Calculated properties

Experiment gives MgZn2O3 (alloy, P63mc) a band gap of 3.99 eV (film, optical transmission).
Task: estimate the GGA-PBEsol result for the point defect v(Zn)⁰ (site 2 of 2) in MgZn2O3 (space group R3) (24-atom simulation cell) (remark: doubtful: the moment doesn't fit the electron count, so bands are partly filled on this k-mesh).
Answer: calculated largest energy gap near the Fermi level 1.816 eV and calculated E_LUMO − E_HOMO 0.000 eV

Q: What does PBE0 give for the point defect Sn(B) in LiBSiO4 (space group I-4) (1 of 5 replaced)?
A: The calculated largest energy gap near the Fermi level is 3.924 eV, the calculated E_LUMO − E_HOMO is 2.030 eV, the M_tot per cell is 1 μB and the largest on-site spin moment is 0.295 μB.

Task: estimate the PBE0@PBE result for the point defect Se(Cd)⁰ in Cd2SSe (space group P-4m2) (32-atom simulation cell).
Answer: calculated largest energy gap near the Fermi level 2.131 eV and calculated E_LUMO − E_HOMO 2.131 eV

Q: What does HSE06@PBE give for a neutral Mg-on-S antisite (site 4 of 6) in MgCd3Zn2S6 (space group P3m1) (36-atom cell)?
A: The calculated largest energy gap near the Fermi level is 0.847 eV and the calculated E_LUMO − E_HOMO is 0.361 eV.

Task: estimate the HSE03 result for the point defect F(O) (site 2 of 4) in CdZnW2O8 (space group P2) (12.5% F-doped).
Answer: calculated largest energy gap near the Fermi level 2.867 eV, calculated E_LUMO − E_HOMO 0.828 eV, M_tot per cell 1 μB and largest on-site spin moment 0.814 μB

Q: What does HSEsol give for a neutral Si vacancy in SnSiO4 (space group P-421m) (24-atom cell)?
A: The calculated largest energy gap near the Fermi level is 1.670 eV, the calculated E_LUMO − E_HOMO is 0.433 eV, the M_tot per cell is 3.999 μB and the largest on-site spin moment is 0.708 μB.

Experiment gives MgZnO2 (alloy, P63mc) a band gap of 4.5 eV (film).
Task: estimate the GGA-PBEsol result for Cl substituting for O (site 5 of 6) in MgZnO2 (space group P3m1) (1 in 18).
Answer: calculated largest energy gap near the Fermi level 1.075 eV and calculated E_LUMO − E_HOMO 0.000 eV

Task: estimate the HSE06@PBE result for Cd8SSeTe6 (space group Pmm2).
Answer: calculated largest energy gap near the Fermi level 1.118 eV and calculated E_LUMO − E_HOMO 1.118 eV

Task: estimate the HSEsol result for Co substituting for Al in ScAlO3 (space group R3c) (25% Co) (remark: doubtful).
Answer: calculated largest energy gap near the Fermi level 4.386 eV

Q: What does HSE06@PBE give for MoSeTe (space group P63mc)?
A: The calculated largest energy gap near the Fermi level is 0.959 eV and the calculated E_LUMO − E_HOMO is 0.959 eV.

Task: estimate the GGA-PBE result for the point defect S(N) (site 1 of 8) in Ge3Si3N8 (space group Pm) (1 of 16 replaced).
Answer: calculated largest energy gap near the Fermi level 2.107 eV and calculated E_LUMO − E_HOMO 0.000 eV

Q: What does GGA-PBEsol give for the point defect v(S)⁰ in CdHgSSe (space group R3m) (-3% biaxial strain in the (0001) plane of the ordered structure, 28-atom supercell)?
A: The calculated largest energy gap near the Fermi level is 0.735 eV and the calculated E_LUMO − E_HOMO is 0.735 eV.

As measured, undoped BaTiO3 (tetragonal, P4mm) has a band gap of 3.3 eV.
Q: What does GGA-PBEsol give for the point defect Ni(Ti) (site 2 of 2) in h-BTO (1 of 6 replaced)?
A: The calculated largest energy gap near the Fermi level is 1.035 eV and the calculated E_LUMO − E_HOMO is 0.793 eV.

Task: estimate the GGA-PBE result for the point defect Au(Zn) in MgZnGe2O6 (space group R3) (1 of 4 replaced).
Answer: calculated largest energy gap near the Fermi level 0.927 eV and calculated E_LUMO − E_HOMO 0.000 eV

Task: estimate the r2SCAN+D3(BJ) result for the point defect I(Se) (site 1 of 2) in Sn3S2Se4 (space group P-3m1) (1 of 16 replaced) (remark: doubtful).
Answer: calculated largest energy gap near the Fermi level 0.651 eV

Q: What does GGA-PBE give for Y2O2Se (space group P-3m1)?
A: The calculated largest energy gap near the Fermi level is 2.153 eV and the calculated E_LUMO − E_HOMO is 2.153 eV.